Crystal & Space group & Case & Functional & V/N [Å3/atom] & experiment \\
\hline
Cs4Pd2Te3Se & C2/m & Cm order with 0% unlike pairs & DFT (r2SCAN) & 37.0 & - \\
YbAsO4 & I41/amd & +1.5% uniaxial strain along [001] & DFT (r2SCAN) & 12.6 & unstrained YbAsO4 (I41/amd): volume = 12.64 Å³/atom (293 K, diffraction) \\